{"formula": "In2SbBi", "sg": "R3m", "xc": "MACE-MPA-0 (machine-learned potential)", "lowest zone-centre optic mode frequency (negative when imaginary) [cm-1]": 32.44}
{"formula": "Ge6SSe2Te3", "sg": "C2", "xc": "GLLB-SC", "remark": "doubtful", "reciprocal of the direction-averaged inverse hole effective mass [m_0]": 0.139}
{"formula": "Mg2ZnSTe2", "sg": "P3m1", "xc": "PBE", "remark": "doubtful", "ε(0)": 11.6}
{"formula": "wurtzite indium(III) phosphide", "xc": "PBE0", "calculated min. direct gap [eV]": 1.918, "experiment": "InP (P63mc): band gap 1.42 eV (nanostructure, 300 K, photoluminescence)"}
{"formula": "RhTi5Al6", "sg": "P4/mmm", "xc": "PBEsol", "mass density [g/cm³]": 4.527, "mean nearest-neighbour distance [Å]": 2.752, "unit-cell parameter a [Å]": 2.832, "length of lattice vector c [Å]": 23.06, "mean bond length between the Ti site and its 8 nearest neighbours [Å]": 2.824}
{"formula": "CoAgCu2", "sg": "Pmm2", "xc": "PBEsol", "average DOS within approximately ±0.2 eV of the Fermi level [states/eV per atom]": 0.881, "Fermi velocity averaged over the Fermi surface [10⁵ m/s]": 2.937, "spin polarisation of the electronic states near the Fermi level [%]": -61.38, "maximum local spin moment [μ_B]": 1.509}
{"formula": "intermetallic Co2NiCu", "sg": "Pmm2", "case": "-2.4% biaxial strain in the (001) plane", "xc": "PBE", "net spin moment [μB per atom]": 0.95}
{"formula": "ScBiO2Se", "sg": "I4mm", "xc": "MACE-MPA-0+D3(BJ) (machine-learned potential)", "cell volume per atom [Å³ per atom]": 16.4}
{"formula": "HfZrN2", "sg": "C2/m", "xc": "PBEsol", "heat of formation [eV/atom]": -1.98}
{"formula": "Hf3SiO8", "sg": "P-4m2", "xc": "PBEsol", "mass density [g/cm³]": 9.233, "mean nearest-neighbour distance [Å]": 1.973, "unit-cell parameter a [Å]": 3.452, "length of lattice vector c [Å]": 10.43, "mean bond length between the Si site and its 4 nearest neighbours [Å]": 1.904}
{"formula": "Hg11Ga4P4Cl16", "sg": "C2/m", "case": "-2% uniaxial strain along [001]", "xc": "LDA", "cell volume per atom [Å³ per atom]": 27.4, "experiment": "unstrained Hg11Ga4P4Cl16 (C2/m): volume 29.07 Å³/atom (293 K, diffraction)"}
{"formula": "SrRuO3", "sg": "Pm-3m", "case": "on the lattice of SrHfO3", "xc": "SCAN", "average DOS within approximately ±0.2 eV of the Fermi level [states/eV per atom]": 0.292, "spin polarisation of the electronic states near the Fermi level [%]": -57.10, "maximum local spin moment [μ_B]": 1.613, "experiment": "unstrained SrRuO3 (perovskite, Pnma): ordered moment 1.4 μB (for Ru, neutron diffraction)"}
{"formula": "intermetallic Na6ZnSn2", "sg": "C2/m", "case": "+3.6% biaxial strain in the (010) plane, other dimensions held", "xc": "PBE", "average DOS within approximately ±0.2 eV of the Fermi level [states/eV per atom]": 0.139}
{"formula": "chromium orthovanadate-III", "xc": "SCAN", "remark": "not the ground state; doubtful: it includes the strain energy of another functional's geometry", "heat of formation [eV/atom]": -2.61}
{"formula": "Cd2HgZnTe4 (cadmium mercury zinc telluride)", "sg": "P3m1", "case": "P3m1 order with 10% unlike pairs", "xc": "SevenNet-l3i5 (machine-learned potential)", "energy relative to the P3m1 ordering with 20% unlike pairs [meV atom⁻¹]": -2.480}
{"formula": "Hg3SeTe2", "sg": "C2221", "xc": "r2SCAN", "mass density [g/cm³]": 7.731, "mean nearest-neighbour distance [Å]": 2.738, "unit-cell parameter a [Å]": 6.448, "length of lattice vector b [Å]": 19.29, "length of lattice vector c [Å]": 6.465}